NaRbHI (P4mm, #99); HSE06@PBE; computed electronic band gap 4.3 eV
NbFe6Pb6 (P6/mmm); LDA (VWN); net spin moment 1.1 Bohr magnetons per atom
Ni3RuSi4 (Pm, #6); PBEsol; ΔE_f -0.6 eV atom⁻¹
CoBe3KF9 (P-6c2, #188); PBE+U; maximum site-projected spin moment 2.820 Bohr magnetons
Ge4SSe3 (Pm), -2.25% uniaxial strain along [010], other dimensions held; HSE06@PBE (remark: doubtful: the step to a band edge, which was taken from another method's bands, may not hold here); computed minimum vertical band gap 1.279 eV
Ga3Al2P2Sb3 (Imm2); PBEsol; ΔE_f -0.2 eV atom⁻¹
AlB7N6P2 (Cm, #8), at 1.5 gigapascals; PBE+D3(BJ); directionally averaged hole effective mass (harmonic mean) 0.420 m0
ZrHfPb2O6 (R3m, #160), +1% uniaxial strain parallel to [11-20]; MACE-MPA-0 (machine-learned potential); strain-induced change in total energy 0.829 meV per atom; stress along the uniaxial loading direction (positive for tension) 1.756 GPa
Al3PAsSb (P3m1, #156), +2% uniaxial strain parallel to [11-20]; PBE0; computed electronic band gap 1.8 eV
HfCdSb2 (P3m1, #156); HSEsol (remark: doubtful: the step to a band edge, which was taken from another method's bands, may not hold here); computed electronic band gap 0.4 eV
rock-salt lead monoselenide, at 2 gigapascals; r2SCAN; directionally averaged hole effective mass (harmonic mean) 0.120 m0; melting temperature T_m 1530 K; vs lab value: PbSe (Fm-3m) at ambient pressure: hole mass = 0.34 m_e (300 K); PbSe (cubic, Fm-3m) at ambient pressure: melting point = 1081 °C
NbTa2N3 (P-6, #174); PBE; cell volume per atom 12 A^3/atom
WMoS4 (P-3m1), on the lattice of WMoSe4; LDA; computed electronic band gap 0.4 eV; vs lab value: unstrained WMoS4 (alloy, P63/mmc): band gap = 1.4 eV (photoluminescence at ambient conditions)
Al2SeS (P3m1, #156), +1.5% (0001) biaxial strain; r²SCAN+D3(BJ); computed electronic band gap 1.5 eV
AlCoHgO4 (Imma, #74); PBE+U; cell volume per atom 11 A^3/atom
CrZrN2 (P-3m1, #164); PBEsol (remark: not the ground state); ρ_calc 6.846 g cm⁻³; mean nearest-neighbour (NN) spacing 2.142 Å; lattice parameter along the a axis 3.006 Å; length of lattice vector c 5.306 Å; mean bond length between the Cr site and its 6 nearest neighbours 2.095 Å
AgNa2F4 (Cmmm, #65); PBE; ΔE_f -2.0 eV atom⁻¹
VSi (Amm2, #38), -0.5% uniaxial strain parallel to [001]; MACE-MPA-0 (machine-learned potential) (remark: doubtful: it relaxed to a cell whose proportions differ from the given one's by over 8%); cell volume per atom 13 A^3/atom
Cd5S3Se2 (Cm, #8), +3% (001) biaxial strain; Stillinger-Weber (force field); strain-induced change in total energy 15.79 meV per atom; average in-plane stress (tensile positive) 3.177 GPa
Ge3Si (P-6m2, #187), +3% uniaxial strain parallel to [0001]; HSEsol; computed minimum vertical band gap 1.060 eV
MoWO4 (P-6m2, #187), -0.5% uniaxial strain parallel to [1-100]; GW (G0W0 from PBEsol); computed electronic band gap 1.3 eV
In6NiCo2La (Pmmn, #59); PBE; maximum site-projected spin moment 1.080 Bohr magnetons
GeCSe4 (C2/m, #12), at 6 gigapascals; PBEsol; lattice parameter along the a axis 10.07 Å; b-axis length 6.073 Å; length of lattice vector c 7.929 Å; ρ_calc 5.503 g cm⁻³; mean nearest-neighbour (NN) spacing 2.033 Å; min. Se–1NN distance 1.830 Å
ZnO (zinc monoxide) (P6_3/mmc, #194); PBE+D3(BJ); ΔE_f -1.2 eV atom⁻¹; vs lab value: ZnO (zincite, P63mc): formation enthalpy = -348.3 kJ/mol (298 K)